Simulation summary

compound & space group & system & method & remark & calculated lowest direct bandgap [eV] & measured \\
\hline
As₂STe₂ & Cm & - & DFT-PBEsol & doubtful: the gap is so narrow that the bands may be crossed or inverted & 0.317 & - \\
InGa2N3 & Cmc21 & (100) surface, 14.9 Å film & HSE06@PBE & - & 2.286 & - \\
SnBiSbTe4 & R3m & - & optB88-vdW & - & 0.353 & - \\
indium gallium arsenide (InGa₂As₃) & Imm2 & - & PBE0@PBE & - & 1.595 & - \\
aluminum oxide (Al₂O₃) & Pbcn & (010) face, 9.6 Å film & optB88-vdW & - & 2.576 & bulk Al2O3 (sapphire, R-3c): band gap = 9.0 eV (300 K) \\
tin oxide (SnO₂) & P3₁21 & (10-10) face, 7.6 Å film & PW91 & - & 1.379 & bulk SnO2 (rutile, P42/mnm): band gap = 3.8 eV (powder, UV-vis-NIR diffuse reflectance) \\
GeS₂ & P4₂/nmc & nanosheet, 3 layers & PBE+D3(BJ) & - & 1.488 & - \\
cadmium mercury chloride (Cd₂HgCl₆) & C2/m & nanosheet, 1 layer & HSE06@PBE & - & 4.210 & - \\
Be₂PI & R3m & nanosheet, 3 layers & PBE+D3(BJ) & doubtful: the gap is so narrow that the bands may be crossed or inverted & 1.042 & - \\
ferroelectric NaNO₂ (100) surface & - & 8.9 Å film & HSE06@PBE & - & 4.391 & bulk NaNO2 (Imm2): optical gap = 3.22 eV (77 K, optical absorption onset) \\
B1 MgSe & - & - & HSE06@PBE & - & 3.545 & MgSe (zincblende, F-43m): band gap = 4.0 eV \\
wurtzite SiGe (11-20) surface & - & 9.8 Å film, hydrogen-capped & GLLB-SC & - & 2.607 & - \\
PbGeSSe (100) surface & Pmn2₁ & 10.2 Å film & DFT-PBE & - & 0.850 & - \\
GeSiP₂ & Cm & - & PBE0@PBE & - & 1.413 & - \\
6H-ZnS & P63mc & (10-10) surface, 11.1 Å film & HSE06@PBE & - & 1.994 & bulk ZnS (6H, P63mc): band gap = 3.84 eV \\
cubic AlN (110) surface & F-43m & 4.6 Å film & DFT (LDA) & - & 2.019 & AlN (F-43m): smallest direct gap = 5.93 eV (film, spectroscopic ellipsometry) \\
matlockite-type SrFBr & - & - & PBE0@PBE & - & 7.145 & - \\
CdCl2 & R-3m & - & PBE+D3 & - & 3.620 & band gap = 6.4 eV (single crystal, near-normal-incidence reflectance) \\
magnesium cadmium selenide (Mg₄CdSe₅) & R3m & - & LAK & - & 2.525 & - \\
Al₂PAs (11-20) surface & P3m1 & 7.9 Å film & DFT-r2SCAN & - & 2.133 & - \\
zinc blende AlAs & F-43m & - & DFT-HSE06 & - & 2.857 & smallest direct gap = 2.95 eV (cubic) \\
In₃PAsSb & Cm & - & DFT-HSE06 & - & 0.454 & - \\
ScTlS2 & P63/mmc & (11-20) surface, 9.3 Å film & DFT (LDA) & - & 1.302 & - \\
orthorhombic ZnGeN₂ (010) surface & Pna2₁ & 16.2 Å film & DFT-PBEsol & - & 1.502 & bulk ZnGeN2 (Pna21): band gap = 3.3 eV (approximate value) \\